First-principles data

When π-SnS in P213 (no spin) is calculated with r2SCANh, the calculated energy gap is 2.02 eV. Experiment gives SnS (cubic, P213) an optical gap of 1.51 eV (film, Cu-doped, chemical bath deposited).
We ran hybrid DFT (HSE06) on 2H-WTe2 in P63/mmc and found that its calculated energy gap is 1.41 eV. When WTe2 (Pmn21) is measured, the band gap is 0.07 eV (nanostructure, 1 layer, micro-focus laser ARPES at 30-40 K).
We ran hybrid DFT (HSE06) on YVO4 in I41/amd and found that its calculated energy gap is 4.49 eV. Experiment gives YVO4 (I41/amd) a band gap of 3.8 eV (zircon, single crystal, optical absorption and reflectance).
We ran DFT (r2SCAN) on WTa<sub>2</sub>ZrTl<sub>2</sub>O<sub>11</sub> in P-1, no. 2 and found that its calculated energy gap is 2.10 eV.
When PdSeS in P2<sub>1</sub>2<sub>1</sub>2<sub>1</sub>, no. 19 is calculated with hybrid DFT (HSE06), the calculated energy gap is 0.52 eV. Experiment gives PdSeS (alloy, Pbca) a band gap of 0.65 eV.
When Sr<sub>3</sub>BaCs<sub>4</sub>As<sub>4</sub>O<sub>12</sub> in R3, no. 146 is calculated with DD-r2SCANH with spin-orbit coupling, the calculated energy gap is 6.56 eV.
We ran DD-r2SCANH with spin-orbit coupling on In<sub>2</sub>CdGeN<sub>4</sub> in Pmn2<sub>1</sub>, no. 31 and found that its calculated energy gap is 1.52 eV.
When BiAuCaSr in P4/nmm, no. 129 is calculated with r2SCANh, the calculated energy gap is 0.84 eV.
We ran DFT (r2SCAN) on MoScC<sub>2</sub> in P6<sub>3</sub>/mmc, no. 194 and found that its calculated energy gap is 0.00 eV.
When GaAlO3 in Pnma is calculated with DFT (r2SCAN), the calculated energy gap is 4.09 eV. In experiments on GaAlO3 (alloy, R-3c), the band gap is 6.45 eV (film, XPS energy-loss onset).
We ran r2SCAN+rVV10 on WGa<sub>4</sub>O<sub>6</sub>Se<sub>2</sub> in Pm, no. 6 and found that its calculated energy gap is 1.60 eV.
We ran hybrid DFT (HSE06) on SnIn<sub>2</sub>ZnN<sub>4</sub> in I-4, no. 82 and found that its calculated energy gap is 0.83 eV.
We ran hybrid DFT (HSE06) on SnHfO<sub>4</sub> in P2<sub>1</sub>/c, no. 14 and found that its calculated energy gap is 4.40 eV.
When Fe<sub>4</sub>V<sub>2</sub>GeSi in R-3m, no. 166 is calculated with DFT (r2SCAN), the calculated energy gap is 0.00 eV.
When CaB<sub>2</sub>O<sub>4</sub>-I is calculated with hybrid DFT (HSE06), the calculated energy gap is 7.15 eV.
We ran DFT (PBEsol) on Au<sub>3</sub>Pd<sub>2</sub> in C2/m, no. 12 and found that its calculated energy gap is 0.00 eV.
We ran hybrid DFT (HSE06) on Cu<sub>2</sub>O<sub>3</sub> in Fdd2, no. 43 and found that its calculated energy gap is 1.54 eV.
We ran hybrid DFT (HSE06) on Mg<sub>3</sub>Te<sub>2</sub>Br<sub>2</sub> in P-3m1, no. 164 and found that its calculated energy gap is 0.00 eV.
We ran hybrid DFT (HSE06) on GaCuTeS in Cc, no. 9 and found that its calculated energy gap is 1.63 eV.
When Cs4Tl2Ti2O7 in P21/c is calculated with hybrid DFT (HSE06), the calculated energy gap is 3.65 eV.
When VO<sub>5</sub>As in P4/n, no. 85 is calculated with r2SCAN+U, the calculated energy gap is 2.48 eV.
When Sr2WO5 in P212121 is calculated with r2SCAN+U, the calculated energy gap is 3.64 eV. In experiments on Sr2WO5 (Pna21), the band gap is 4.0 eV (powder, UV-vis diffuse reflectance).
We ran hybrid DFT (HSE06) on NASICON-type CaZr<sub>4</sub>P<sub>6</sub>O<sub>24</sub> and found that its calculated energy gap is 6.20 eV.
When orthorhombic MgSiN<sub>2</sub> in Pna2<sub>1</sub>, no. 33 is calculated with DD-RSH-CAM, the calculated energy gap is 6.49 eV. In the lab, MgSiN2 (Pna21) shows a band gap of 5.6 eV (X-ray emission and absorption).